| Crystal | Space group | Theory | Remark | ΔEf [eV per atom] | observed |
|---|---|---|---|---|---|
| Zr2Ag | I4/mmm | RPBE | - | -0.11 | - |
| BaCu2GeS4 | P3121, no. 152 | revPBE | - | -0.78 | - |
| C15 TaCo2 | Fd-3m, no. 227 | BLYP | - | -0.19 | - |
| Be3Al2Si6O18 (beryllium aluminum silicate) | P6/mcc, no. 192 | vdW-DF2 | - | -3.05 | formation enthalpy = -9007 kJ/mol (beryl, 298 K) |
| KEuPSe4 | P21/m | r2SCAN | - | -1.16 | - |
| triclinic zinc molybdate | - | r2SCAN+D3 | D3 may have made this false | -1.98 | formation enthalpy = -1139.7 kJ/mol |
| Ba2In2Se5 | Pbca, no. 61 | RPBE | - | -1.24 | - |
| ErAu2 | I4/mmm, no. 139 | revPBE | - | -0.88 | - |
| L12 YPd3 | Pm-3m, no. 221 | rev-vdW-DF2 | - | -0.89 | formation enthalpy = -0.8188 eV/atom (direct synthesis calorimetry) |
| TiAl3-type VPt3 | - | r2SCAN+D3 | - | -0.52 | formation enthalpy = -110 kJ/mol (direct synthesis calorimetry at 1473 K) |
| RbCuZrS3 | Cmcm | r2SCAN+D4 | - | -1.49 | - |
| Li2Mo2O5(SeO3)2 | Pmn21, no. 31 | PBEsol | - | -1.66 | - |
| rock-salt chromium nitride | Fm-3m, no. 225 | LDA | - | -0.68 | formation enthalpy = -117.15 kJ/mol (single crystal, 298.15 K, equilibrium nitrogen pressures) |
| orthorhombic cesium lead bromide | - | PBEsol | - | -1.29 | - |
| argyrodite-type Ag8SiS6 | Pna21, no. 33 | r2SCAN+D3 | - | -0.29 | - |
| CsCl-type cesium iodide | Pm-3m, no. 221 | PBE+D3 | - | -1.58 | formation enthalpy = -348 kJ/mol, or -1.8 eV/atom (298 K) |
| vacancy-ordered double perovskite cesium tellurium bromide | - | HSE06, corrected for spin-orbit coupling | - | -1.16 | - |
| HgCdSBr | Cmmm, no. 65 | r2SCAN | - | -0.35 | - |
| SrGa2S4 (strontium thiogallate) | Fddd, no. 70 | vdW-DF3-opt2 | - | -1.24 | - |
| Nb5Ga3 | I4/mcm, no. 140 | vdW-DF-cx | - | -0.36 | formation enthalpy = -212 kJ/mol (give or take 0.018, by direct synthesis calorimetry) |
| W18O49 | P2/m | MS2 | - | -2.12 | formation enthalpy = -13800 kJ/mol (monoclinic) |
| ZrB12 (zirconium dodecaboride) | Fm-3m, no. 225 | optB86b-vdW | - | -0.24 | - |
| vacancy-ordered double perovskite cesium tellurium iodide | - | LDA | - | -0.83 | - |
| LaAgSb2 | P4/nmm, no. 129 | vdW-DF2 | - | -0.64 | - |
| Eu2O2(SO4) (europium oxysulfate) | C2/c, no. 15 | PBEsol | - | -2.47 | - |
| Cu4O3 | I41/amd | r2SCAN0 | - | -0.79 | - |
| aragonite calcium carbonate | - | PBE | - | -2.25 | formation enthalpy = -1207.1 kJ/mol, or -2.5022 eV/atom (aragonite) |
| CeCu2Si2 | I4/mmm | optB88-vdW | - | -0.53 | - |
| Heusler Ni2NbGa | Fm-3m | BLYP | - | -0.27 | - |
| CoPS3 (cobalt phosphorus trisulfide) | C2/m, no. 12 | revPBE | it relaxed far from the starting structure | -0.18 | - |
| c-boron phosphide | - | MACE-MPA-0 (a learned potential that was trained on PBE), at its own relaxed structure and not DFT's | - | -0.41 | formation enthalpy = -0.5984 eV/atom (298 K, fluorine combustion calorimetry) |
| tetragonal zirconium trialuminide | - | r2SCAN | - | -0.53 | formation enthalpy = -196 kJ/mol, or -0.5079 eV/atom (Knudsen effusion) |